Simulation summary

Calculations on TaMo<sub>2</sub>Cu<sub>2</sub>Al<sub>6</sub> in Cm, monoclinic (biaxially strained by -0.8% in the (001) plane) with PBE yield a D(E) averaged from about 0.4 eV below to about 0.4 eV above E<sub>F</sub> of 0.480 states/eV per atom, an E<sub>strain</sub> of 1.327 meV atom⁻¹ and an average in-plane normal stress (+ tensile, − compressive) of -1.647 GPa.
With PBEsol, we obtain for ZrTi<sub>4</sub>N<sub>5</sub> in I4/m, tetragonal ([100] axis strained by -4.5%, remaining dimensions unchanged) a D(E) averaged from about 0.2 eV below to about 0.2 eV above E<sub>F</sub> of 0.394 states/eV per atom, an E<sub>strain</sub> of 41.44 meV atom⁻¹ and a longitudinal stress in uniaxial tension (+) or compression (−) of -32.32 GPa.
With PBEsol, we obtain for Mg<sub>4</sub>VN<sub>4</sub> in P-43m, cubic (ferromagnetic) a cell parameter a of 4.777 angstrom, a calculated density of 3.111 g/cm3 and a mean NN distance of 2.044 angstrom.
Calculations on NiS<sub>2</sub>O<sub>5</sub> in C2/c, monoclinic with PBE+U yield a cell parameter a of 7.664 angstrom, a cell parameter along the b axis of 10.24 angstrom, a lattice parameter c of 5.947 angstrom and an angle β between the conventional lattice vectors a and c of 117.5 degrees.
With PBEsol, we obtain for PtCuSn<sub>2</sub> in P-3m1, trigonal (remark: without LO-TO splitting) a highest phonon wavenumber at q = 0 (without LO–TO splitting) of 225 cm^-1.
Calculations on CdBi<sub>4</sub>Te<sub>7</sub> in P-3m1, trigonal with GFN1-xTB (tight binding) yield a bulk elastic modulus of 72 GPa.
Calculations on InAl<sub>3</sub>O<sub>6</sub> in R3, rhombohedral (biaxially strained by +1.5% in the (10-10) plane) with HSE06@PBE yield a calculated band gap of 5.26 eV.
Calculations on Hf<sub>3</sub>MoN<sub>2</sub> in Amm2, orthorhombic with PBE yield a heat of formation of -1.00 eV atom⁻¹.
Calculations on GaAl<sub>6</sub>As<sub>7</sub> in R3m, rhombohedral (+2.25% [0001]/[1-100] shear strain) with PBE yield a conduction-band effective mass of 0.10 m_0.
With r2SCAN, we obtain for galena (lead sulfide) (+1.2% axial strain in the [001] direction) an average volume per atom of 26.7 Å^3/atom. In the lab, unstrained PbS (Fm-3m) shows a volume of 25.98 Å³/atom (200 K, diffraction).
With PBEsol, we obtain for PZT 50/50 (Pb<sub>2</sub>ZrTiO<sub>6</sub>) in R3m, rhombohedral a calculated density of 8.099 g/cm3, a mean NN distance of 2.053 angstrom, a cell parameter a of 5.706 angstrom, a lattice parameter c of 14.17 angstrom and a shortest Pb nearest-neighbor distance of 2.450 angstrom.
With PBE+D3, we obtain for layered hexagonal aluminum nitride a calculated lowest direct bandgap of 3.357 eV. Experiment gives AlN (F-43m) a smallest direct gap of 5.93 eV (film, spectroscopic ellipsometry).
Calculations on PtCu2Al3 in Fmm2 with PBEsol yield a D(E) averaged from about 0.2 eV below to about 0.2 eV above E<sub>F</sub> of 0.356 states/eV per atom.
With r2SCAN, we obtain for Cd<sub>3</sub>S<sub>2</sub>Te in P3m1, trigonal a heat of formation of -0.69 eV atom⁻¹.
Calculations on ScZnTlC<sub>2</sub> in P-4m2, tetragonal (pressure: 5 GPa) with LAK (remark: doubtful) yield a D(E) averaged from about 0.2 eV below to about 0.2 eV above E<sub>F</sub> of 0.099 states/eV per atom.
With PBEsol, we obtain for Fe<sub>3</sub>TeO<sub>6</sub> in R-3, rhombohedral (remark: not the ground state) a D(E) averaged from about 0.4 eV below to about 0.4 eV above E<sub>F</sub> of 0.515 states/eV per atom, a spin polarization near the Fermi level of -94.01 % and a maximum local spin moment of 3.594 μ_B.
With Stillinger-Weber (force field), we obtain for sphalerite-type cadmium selenide ((111) plane strained biaxially by +1.5%, remaining dimensions unchanged) (remark: without LO-TO splitting) a highest phonon wavenumber at q = 0 (without LO–TO splitting) of 253 cm^-1. As measured, unstrained CdSe (zincblende, F-43m) has a zone-centre TO phonon of 169 cm⁻¹ (300 K).
With LDA, we obtain for a 2D form of Bi<sub>2</sub>Te<sub>2</sub>Se (strained +3% along both in-plane axes) a hole effective mass (harmonic mean over directions) of 0.577 m_0.
Calculations on Pb3SnTi2O9 in P4/mmm with PBEsol yield an average volume per atom of 12.9 Å^3/atom.
Calculations on LaAgSb<sub>2</sub> in P4/nmm, tetragonal (biaxially strained by +2.4% in the (100) plane) with PET-OMAD-S (machine-learned potential) yield an E<sub>strain</sub> of 8.433 meV atom⁻¹ and an average in-plane normal stress (+ tensile, − compressive) of 2.317 GPa.
Calculations on willemite-II Si3N4 in I-43d (+2% uniaxial strain along [111]) with r2SCAN yield an E<sub>strain</sub> of 6.266 meV atom⁻¹ and a longitudinal stress in uniaxial tension (+) or compression (−) of 10.43 GPa.
Calculations on RbPbI<sub>2</sub>Br in Pmmm, orthorhombic (input space group Pmmm, No. 47) with PBEsol yield a heat of formation of -1.17 eV atom⁻¹.
Calculations on Mn<sub>3</sub>FeNi<sub>12</sub> in P4/mmm, tetragonal with SevenNet-l3i5 (machine-learned potential) yield a Voigt–Reuss–Hill shear modulus of 72.13 GPa, a Young's modulus (Voigt–Reuss–Hill average) of 191.2 GPa, an elastic stiffness coefficient c<sub>11</sub> of 236.0 GPa, an elastic stiffness coefficient c<sub>12</sub> of 153.5 GPa, an elastic stiffness coefficient c<sub>13</sub> of 154.7 GPa and an elastic stiffness coefficient c<sub>33</sub> of 244.0 GPa.
Calculations on AsAlNSb in R3m, rhombohedral with rSCAN yield an average volume per atom of 20.5 Å^3/atom.